Q: What does revTPSS give for a phosphorus-for-oxygen substitution (1-fold site) in tetragonal CSiO4 [I41md] (1 in 16)?
A: The total spin magnetic moment of the cell is 1 Bohr magnetons and the maximum atom-resolved spin moment is 0.262 Bohr magnetons.

Q: What does PBEsol give for tetragonal ZrHf5N8 [I-4]?
A: The formation energy from the elements is -1.47 eV per atom.

Task: estimate the PBE+D3(BJ) result for a neutral missing sulfur atom (site 1 of 3) in trigonal WNbS3Se [P3m1] (24-atom cell) (remark: doubtful).
Answer: density of states N(E) averaged over approximately E_F ± 0.4 eV 0.428 states/eV per atom

Q: What does PBE+D3(BJ) give for monoclinic SnGe4C [Cm]?
A: The density of states N(E) averaged over approximately E_F ± 0.4 eV is 0.138 states/eV per atom.

When BaPtSb (P-6m2) is measured, a = 4.535, c = 4.884 Å.
Task: estimate the PBE result for BaPtSb [P-6m2].
Answer: cell length a 4.599 angstrom and unit cell dimension c 4.946 angstrom

Task: estimate the r2SCAN result for a neutral missing cadmium atom in trigonal MgCdO2 [P3m1] (36-atom cell).
Answer: total spin magnetic moment of the cell 2 Bohr magnetons and maximum atom-resolved spin moment 0.353 Bohr magnetons

Q: What does HSE06@PBE give for the (010) surface plane of monoclinic AlAgSeTe [Cc] (13.2 Å film)?
A: The CBM depth below vacuum is 3.74 eV.

Q: What does EAM (force field) give for the (11-20) surface plane of hexagonal Al3Ag [P-6m2] (13.0 Å film)?
A: The specific surface energy is 1.08 J m⁻².

Task: estimate the PBEsol result for the (11-20) surface of Al4P2AsSb [R3m] (4.0 Å film).
Answer: average nearest-neighbour interatomic distance 2.356 angstrom, slab thickness between the outermost nuclei 3.067 angstrom and shortest interatomic distance 2.296 angstrom

Q: What does MACE-MPA-0 (machine-learned potential) give for a neutral missing tungsten atom in orthorhombic WTiAs2 [Imm2] (under +1% of biaxial strain in the (010) plane ({100} on the underlying tetragonal axes), 36-atom cell, from the pure elements)?
A: The defect formation enthalpy ΔH_f is 0.31 eV.

Q: What does r2SCAN give for a neutral missing molybdenum atom (site 1 of 2) in trigonal Mo3VN4 [P-3m1] (32-atom cell, from the pure elements)?
A: The defect formation enthalpy ΔH_f is 1.77 eV.

Task: estimate the HSE06 result for HfWO5 [C2].
Answer: calculated largest spacing between adjacent energy levels near the Fermi level 3.731 eV and calculated HOMO-LUMO gap 3.731 eV

Task: estimate the PBEsol result for the (11-20) surface plane of trigonal Bi2NiPd [P-3m1] (6.3 Å film).
Answer: average nearest-neighbour interatomic distance 2.659 angstrom, slab thickness between the outermost nuclei 4.195 angstrom and shortest interatomic distance 2.584 angstrom

Q: What does PET-MAD-S 1.6+D3(BJ) (machine-learned potential) give for Sr2CaF6 [P-3m1]?
A: The lowest zone-center optical phonon frequency (negative if imaginary) is 82.70 1/cm.

Task: estimate the PBEsol result for the (001) surface plane of ullmannite-type NiSbSe (9.0 Å film).
Answer: workfunction 4.58 eV

Q: What does PBE give for the (11-20) surface of TiSnSe [P3m1] (5.0 Å film) (remark: doubtful: it includes the strain energy of another functional's geometry)?
A: The specific surface energy is 0.62 J m⁻².

Task: estimate the PBEsol result for the (100) surface of GeSiO4 [Pmn21] (5.6 Å film).
Answer: average nearest-neighbour interatomic distance 1.716 angstrom, slab thickness between the outermost nuclei 5.889 angstrom and shortest interatomic distance 1.672 angstrom

Q: What does optB88-vdW give for a 2D slab of 1T-titanium diselenide (1 layer) (remark: doubtful)?
A: The workfunction is 5.54 eV.

Task: estimate the PBE0 result for rhombohedral yttrium orthoaluminate [R32].
Answer: calculated largest spacing between adjacent energy levels near the Fermi level 6.611 eV and calculated HOMO-LUMO gap 6.611 eV

In experiments on SrSe (Fm-3m), the volume is 30.23 Å³/atom (diffraction).
Q: What does PBE give for rock-salt SrSe [Fm-3m]?
A: The average volume per atom is 31.3 A^3/atom.

Q: What does LDA give for orthorhombic SnPbO2 [Pmm2] (remark: doubtful: it includes the strain energy of another functional's geometry)?
A: The formation energy from the elements is -1.40 eV per atom.

Task: estimate the LDA result for a 2D slab of rhombohedral BiSbSe3 [R3m] (2 layers).
Answer: valence band maximum below the vacuum level 5.45 eV

Task: estimate the r2SCAN result for Nb2VN3 [P-6m2].
Answer: density of states N(E) averaged over approximately E_F ± 0.4 eV 0.171 states/eV per atom

Task: estimate the PET-MAD-S 1.6 (machine-learned potential) result for the (001) surface plane of monoclinic PdPtTe4 [P21/c] (10.0 Å film).
Answer: specific surface energy 0.17 J m⁻²

Q: What does PBE give for trigonal GaCuSSe [P3m1]?
A: The cell length a is 3.938 angstrom, the unit cell dimension c is 6.412 angstrom, the crystal density is 4.712 g/cc, the average nearest-neighbour interatomic distance is 2.355 angstrom and the shortest interatomic distance is 2.324 angstrom.

Task: estimate the PBE result for the (110) surface plane of zircon-type BNbO4 (4.4 Å film).
Answer: CBM depth below vacuum 5.21 eV

Task: estimate the PBEsol result for the (111) surface plane of cubic tin(II) fluoride [Fm-3m] (16.7 Å film).
Answer: CBM depth below vacuum 2.60 eV

Q: What does PBE give for the (010) surface of Ga4PAs3 [Cm] (10.1 Å film)?
A: The valence band maximum below the vacuum level is 5.00 eV.

Task: estimate the r2SCAN result for the (001) surface plane of cubic dititanium carbide [Fd-3m] (8.6 Å film) (remark: doubtful: it includes the strain energy of another functional's geometry).
Answer: specific surface energy 2.05 J m⁻²

Q: What does PBE+D3 give for the (110) surface plane of zircon-type lutetium orthophosphate (9.6 Å film) (remark: doubtful: it includes the strain energy of another functional's geometry)?
A: The specific surface energy is 1.27 J m⁻².

Q: What does PBE+D3(BJ) give for trigonal Ga3InSe4 [P3m1]?
A: The cell length a is 3.833 angstrom and the unit cell dimension c is 16.29 angstrom.

Task: estimate the LDA result for monoclinic Ge5SSeTe3 [Cm] (remark: doubtful: it includes the strain energy of another functional's geometry).
Answer: formation energy from the elements -0.12 eV per atom